DFT results

We ran LDA on Al$_{2}$PdSi$_{2}$ [P-3m1, No. 164] and found that its density is 4.325 g/cm³, its mean distance to the nearest neighbour is 2.454 Å, its lattice constant a is 3.633 Å, its lattice constant c is 7.272 Å and its mean distance from the Si site to its 7 nearest neighbours is 2.581 Å.
When hexagonal CdTe is calculated with PBEsol, the density is 5.821 g/cm³, the mean distance to the nearest neighbour is 2.811 Å, the lattice constant a is 4.585 Å, the lattice constant c is 7.521 Å and the mean distance from the Te site to its 4 nearest neighbours is 2.812 Å. As measured, it has a density of 5.9 g/cm³ (wurtzite, 300 K) and a = 4.57, c = 7.47 Å (hexagonal).
When Al$_{2}$Co [I4/mmm, No. 139] is calculated with PBEsol, the density is 4.238 g/cm³, the mean distance to the nearest neighbour is 2.415 Å, the lattice constant a is 3.966 Å, the lattice constant c is 11.25 Å and the mean distance from the Al site to its first shell of neighbours is 2.684 Å.
We ran PBE on O$_{9}$PbSr$_{3}$Ti$_{2}$ [P4/mmm, No. 123] and found that its density is 5.879 g/cm³, its mean distance to the nearest neighbour is 2.145 Å, its lattice constant a is 4.064 Å, its lattice constant c is 12.14 Å and its mean distance from the Pb site to its 6 nearest neighbours is 2.093 Å.
We ran PBE on Ca$_{2}$NbO$_{6}$Ru [I4/m, No. 87] and found that its density is 5.075 g/cm³, its mean distance to the nearest neighbour is 2.086 Å, its lattice constant a is 5.510 Å, its lattice constant c is 7.979 Å and its mean distance from the Ca site to its 12 nearest neighbours is 2.792 Å.
When Au$_{2}$BiGaGd$_{2}$ [P-6m2, No. 187] is calculated with PBEsol, the density is 11.98 g/cm³, the mean distance to the nearest neighbour is 2.851 Å, the lattice constant a is 4.663 Å, the lattice constant c is 7.265 Å and the mean distance from the Gd site to its 13 nearest neighbours is 3.257 Å.
We ran PBEsol on Ca3AsSb [Pm-3m] and found that its density is 3.314 g/cm³, its mean distance to the nearest neighbour is 2.932 Å, its lattice constant a is 5.415 Å and its mean distance from the Sb site to its 12 nearest neighbours is 3.829 Å.
We ran PBEsol on Na2HfVO4 [P4/mmm] and found that its density is 6.877 g/cm³, its mean distance to the nearest neighbour is 2.113 Å, its lattice constant a is 4.404 Å, its lattice constant c is 4.226 Å and its mean distance from the Na site to its 6 nearest neighbours is 2.172 Å.
When La$_{2}$NiSi$_{6}$ [Amm2, No. 38] is calculated with PBEsol, the density is 4.903 g/cm³, the mean distance to the nearest neighbour is 2.495 Å, the lattice constant a is 3.994 Å, the lattice constant b is 3.910 Å, the lattice constant c is 21.90 Å and the mean distance from the Ni site to its 5 nearest neighbours is 2.319 Å.
We ran r²SCAN on B2 MgSc [Pm-3m, No. 221] (+2% uniaxial strain along [110]) and found that its density is 2.443 g/cm³, its mean distance to the nearest neighbour is 3.114 Å, its shortest distance from Sc to its first shell of neighbours is 3.114 Å, its longest distance from Sc to its first shell of neighbours is 3.141 Å and its mean transverse strain is -0.452 %.
When Ba2ScTaO6 [Fm-3m] is calculated with LDA, the density is 7.363 g/cm³, the mean distance to the nearest neighbour is 2.172 Å, the lattice constant a is 8.134 Å and the mean distance from the Sc site to its 6 nearest neighbours is 2.083 Å. Measurements on it find a = 8.226 Å (powder, synchrotron X-ray diffraction).
We ran PBE on C$_{3}$Ge$_{3}$Si$_{4}$ [Imm2, No. 44] and found that its density is 3.967 g/cm³, its mean distance to the nearest neighbour is 2.079 Å, its lattice constant a is 3.416 Å, its lattice constant b is 3.500 Å, its lattice constant c is 25.65 Å and its mean distance from the C site to its 4 nearest neighbours is 1.993 Å.
When AlAs$_{6}$Ga$_{5}$ [Cm, No. 8] is calculated with PBE, the density is 4.812 g/cm³, the mean distance to the nearest neighbour is 2.484 Å, the lattice constant a is 15.08 Å, the lattice constant b is 4.054 Å, the lattice constant c is 9.684 Å and the β of the conventional cell is 105.9 °.
When HfPtSe$_{4}$ [P2$_{1}$/m, No. 11] is calculated with rev-vdW-DF2, the density is 8.064 g/cm³, the mean distance to the nearest neighbour is 2.577 Å, the lattice constant a is 7.642 Å, the lattice constant b is 3.735 Å, the lattice constant c is 9.953 Å and the β of the conventional cell is 91.49 °.
When In2AlGaS6 [R3] is calculated with PBE, the density is 4.223 g/cm³, the mean distance to the nearest neighbour is 2.443 Å, the lattice constant a is 6.412 Å, the lattice constant c is 17.18 Å and the mean distance from the S site to its 4 nearest neighbours is 2.570 Å.
We ran r²SCAN on N$_{4}$Nb$_{3}$Ta [P-6m2, No. 187] and found that its density is 9.864 g/cm³ and its mean distance to the nearest neighbour is 2.220 Å.
When Ge$_{2}$HfSi [R3m, No. 160] is calculated with PBEsol, the density is 5.999 g/cm³, the mean distance to the nearest neighbour is 2.461 Å, the lattice constant a is 3.972 Å, the lattice constant c is 21.39 Å and the mean distance from the Hf site to its 4 nearest neighbours is 2.622 Å.
We ran PBE on B1 NY and found that its density is 5.795 g/cm³, its mean distance to the nearest neighbour is 2.452 Å, its lattice constant a is 4.904 Å and its mean distance from the N site to its 6 nearest neighbours is 2.452 Å. In the lab, it shows a density of 5.89 g/cm³ (X-ray density) and a = 4.877 Å (NaCl type, 296 K).
We ran PBEsol on MgPb$_{3}$S$_{5}$Sn [I4mm, No. 107] and found that its density is 6.380 g/cm³, its mean distance to the nearest neighbour is 2.697 Å, its lattice constant a is 4.095 Å, its lattice constant c is 28.71 Å and its mean distance from the Mg site to its 6 nearest neighbours is 2.769 Å.
We ran PBEsol on Al$_{2}$In$_{4}$N$_{3}$Sb$_{3}$ [P3m1, No. 156] and found that its density is 5.739 g/cm³, its mean distance to the nearest neighbour is 2.312 Å, its lattice constant a is 3.915 Å, its lattice constant c is 20.07 Å and its mean distance from the N site to its 4 nearest neighbours is 2.257 Å.
When As$_{2}$MgTl$_{2}$ [R-3m, No. 166] is calculated with PBE, the density is 6.959 g/cm³, the mean distance to the nearest neighbour is 2.853 Å, the lattice constant a is 4.256 Å, the lattice constant c is 26.60 Å and the mean distance from the Tl site to its 4 nearest neighbours is 2.910 Å.
When F$_{4}$LiTl [R-3m, No. 166] is calculated with PBE, the density is 6.153 g/cm³, the mean distance to the nearest neighbour is 2.072 Å, the lattice constant a is 4.033 Å, the lattice constant c is 16.52 Å and the mean distance from the Tl site to its 2 nearest neighbours is 2.079 Å.
We ran PBEsol on AlNi [P-6m2, No. 187] and found that its density is 5.837 g/cm³, its mean distance to the nearest neighbour is 2.460 Å, its lattice constant a is 2.729 Å, its lattice constant c is 3.779 Å and its mean distance from the Al site to its 12 nearest neighbours is 2.595 Å. In the lab, AlNi (Pm-3m) shows a density of 5.88 g/cm³.
When B2 CoFe [Pm-3m] (+1% biaxial strain in the (001) plane) is calculated with PBE, the density is 8.229 g/cm³, the mean distance to the nearest neighbour is 2.469 Å, the shortest distance from Fe to its first shell of neighbours is 2.469 Å, the longest distance from Fe to its first shell of neighbours is 2.469 Å and the strain normal to the (001) plane is -1.030 %. Experiment gives unstrained CoFe (wairauite, Pm-3m) a density of 8.2 g/cm³.